Crystal, Symmetry, Method, Compression modulus [GPa], measured
Sr5O4, "I4/m, no. 87", r²SCAN, 68, -
chalcopyrite CaGeN2, -, r²SCAN, 126, -
Zn12Sr, "Fm-3c, no. 226", r²SCAN, 81, -
Fe4Bi2O9, "Pbam, no. 55", r²SCAN+U, 89, bulk modulus 74 GPa (X-ray diffraction in a diamond anvil cell)
Al2Ga2CuLi3Ge8N16, "Pm, no. 6", r²SCAN, 171, -
Ti9N10, "Cmmm, no. 65", r²SCAN, 275, -
Ti2ZrRb2O7, "P21/m, no. 11", r²SCAN, 79, -
TlGa3(BO3)4, P21/c, r²SCAN+rVV10, 194, -
Nb3Ge2N2, "P-6m2, no. 187", r²SCAN, 207, -
Al2IrLi, "Fm-3m, no. 225", r²SCAN+rVV10, 150, -
CdCsSb, "P4/nmm, no. 129", r²SCAN+rVV10, 22, -
Sr2AlVO6, Fm-3m, r²SCAN, 191, -
RaSn12Te13, P1, r²SCAN+rVV10, 33, -
double perovskite NbScSr2O6, "P21/c, no. 14", r²SCAN, 162, -
Co10BaAs6, "Pnma, no. 62", r²SCAN, 124, -
Sn(PO4)(OH)·H2O, P21/c, r²SCAN, 63, -
copper indium diselenide (CuInSe2), "P2/m, no. 10", r²SCAN+rVV10, 32, CuInSe2 (I-42d): bulk modulus 72 GPa (X-ray diffraction in a diamond anvil cell)
Mn8Ca7Si17O48, "P1, no. 1", r²SCAN+U, 97, -
MoZr2BN2, "Cmcm, no. 63", r²SCAN, 279, -
In3As2, P-3m1, r²SCAN+rVV10, 36, -
AgTlO2, "R-3m, no. 166", r²SCAN, 105, -
Zn4Se3Cl2, P21, r²SCAN+rVV10, 35, -
AlGaMo, "P3212, no. 153", r²SCAN+rVV10, 161, -
HfCo2Si, "P63/mmc, no. 194", r²SCAN, 221, -
aluminum chromate (Al2Cr3O12), "Pbcn, no. 60", r²SCAN, 75, -
RhTh2P, "Cmcm, no. 63", r²SCAN, 111, -
HfNbS3, C2/m, r²SCAN, 69, -
Ga2Cu2Li4Cs4Se5S3, "C2, no. 5", r²SCAN, 26, -
Zn2Ni12CoRe, "P4/mmm, no. 123", r²SCAN, 222, -
Ir3CoTa2, "I41md, no. 109", r²SCAN, 290, -
Ti3Ir2O10, Pmma, r²SCAN, 247, -
MoW3Sn4Ti6O32, "P1, no. 1", r²SCAN, 83, -